crystal, symmetry, observed, method, remark, volume [Å³ per atom]
Ga5AlP4Sb2, Cm, -, r²SCAN, -, 23.0
Ba3SrTaNbO9, P3m1, -, r²SCAN, -, 15.6
Mg2Ti4CN, P-3m1, -, r²SCAN, -, 15.0
titanium aluminide (TiAl), Pmma, -, r²SCAN+D3(BJ)-ATM, -, 16.0
CuAg3Zn2Ge2Se8, C2, -, PET-OMat-S (machine-learned potential), -, 24.9
V2Te3, C2/m, -, rVV10, -, 24.7
magnesium telluride (MgTe), Fm-3m, MgTe (P63mc): volume 32.42 Å³/atom (diffraction), HSE12, -, 26.0
Ga6PSb2As3, P1, -, HSE06, -, 24.3
ordered Ge0.75Si0.25, P2_1/m, -, HSE06, -, 22.1
Mn3ReAl2, Amm2, -, PBEsol, doubtful: it relaxed to a cell whose proportions differ from the given one's by over 8%, 12.0
ordered Sr1.5Ca0.5Zn, P4mm, -, r²SCAN, -, 35.5
Au4Ag3CdIn, Cm, -, SevenNet-l3i5 (machine-learned potential), -, 18.8
Pd3Ni, I4/mmm, -, PBEsol, -, 13.7
Mg2Rh, C2/m, -, PET-MAD-S 1.6 (machine-learned potential), -, 16.6
Rb2AgVSe4, Fddd, volume 30.71 Å³/atom (diffraction), PBEsol, -, 29.8
nickel monoboride (NiB), Cmcm, volume 8.02 Å³/atom (diffraction), PBEsol, -, 7.8
Ga2SiS, I-42d, -, r²SCAN, -, 21.5
LuBiO4, C2/c, -, HSE06, -, 12.7
Co3Ni3Cu10, Cmmm, -, r²SCAN, -, 11.3
In4BiSb3O8, R-3m, -, PBEsol, -, 16.0
Rb2NiCl5, I4mm, -, PET-OMat-S (machine-learned potential), -, 30.9
Be3ZnTe2S2, Cmm2, -, PBEsol, -, 19.2
CaBi2O4, C2/m, -, LDA, -, 16.7
Pd5PbSb, P4/mmm, -, PBEsol, -, 17.4